Simulation summary

- Al2AsSb (R3m), +2.4% biaxial strain in the (10-10) plane, other dimensions held: HSE06@PBE computed minimum direct energy gap 0.658 eV
- Sb1 Sc1 Se2 Te1, 2D form: DFT (PBE) (remark: doubtful) ionization potential (IP) 4.76 eV
- Pt2 Si3 V1 (Pmc2_1): DFT (PBE) magnetization M 0.00 Bohr magnetons per atom
- 4H-GaSe, uniaxial strain ε = +1% along [11-20]: r2SCAN+D3(BJ) hole conductivity effective mass (directional harmonic mean) 0.303 m0, ΔE vs. the undeformed cell 0.669 meV per atom, σ_uniaxial (tensile > 0) 0.930 GPa [measured: GaSe (P63mc): hole mass = 1.33 m_e (film, 2 layers, in the basal plane, room-temperature ARPES)]